DFT results

DFT-HSE06 gives MgCd₄Te₅ (magnesium cadmium telluride) (space group I4̄) a calculated band gap of 2.0 eV.

DFT-HSE06 gives HfZrNi₄B₄ (hafnium zirconium nickel boride) (space group Cmmm) ([001]–[010] shear strain: +3.6%) a calculated band gap of 0.0 eV.

DFT-HSE06 gives intermetallic Ir₂CuNiAl₄ (space group C222) a calculated band gap of 0.0 eV.

DFT-HSE06 gives intermetallic Cu₃AuAl₄ (space group P4/mmm) a calculated band gap of 0.0 eV.

DFT-HSE06 predicts that NaLiAu₂Pb₂Te₄ (space group P2) has a calculated band gap of 1.4 eV.

DFT-r2SCAN gives K2CdSnS4 (space group I-42m) (at 6 GPa) a calculated band gap of 2.8 eV. Experimentally, K2CdSnS4 (monoclinic) at ambient pressure has a band gap of 2.2 eV.

MS-PBEl predicts that ZnCdSSe (space group Cm) (pressure: 0.5 GPa) (remark: doubtful: the cell isn't fully relaxed) has a calculated band gap of 1.4 eV. Experiment gives Cd0.5Zn0.5S0.5Se0.5 (wurtzite, P63mc) a band gap of 2.43 eV (film, 300 K, optical transmission).

DFT-PBEsol gives Co₂CuSi₂ (cobalt copper silicide) (space group P4/mbm) a calculated band gap of 0.0 eV.

DFT-PBEsol predicts that Rb₃K₃TeS₂Se₃ (space group R3) has a calculated band gap of 0.7 eV.

LDA (VWN) gives HfPd2Al (space group P63/mmc) a calculated band gap of 0.0 eV. Experimentally, HfPd2Al (L2_1, Fm-3m) has a band gap of 0 eV (a metal, no gap).

DFT (LDA) predicts that intermetallic AgSn (space group Cmcm) has a calculated band gap of 0.0 eV.

optB88-vdW gives Mg₂Hg₃Zn₃Se₈ (magnesium mercury zinc selenide) (space group P3m1) (constrained to the Mg₂Hg₃Zn₃S₈ lattice) a calculated band gap of 0.2 eV.

N12-SX predicts that Ag₂GaBO₄ (space group I4̄) has a calculated band gap of 2.0 eV.

DFT-HSE06 gives YSc₂In₃N₆ (yttrium scandium indium nitride) (space group P3m1) a calculated band gap of 2.2 eV.

DFT-HSE06 predicts that Ba₂Sc₂Si₂O (space group I4/mmm) has a calculated band gap of 0.0 eV.

DFT-HSE06 predicts that Ba₄AsI₅ (space group C2/m) (constrained to the Pb₄AsI₅ lattice) has a calculated band gap of 1.8 eV.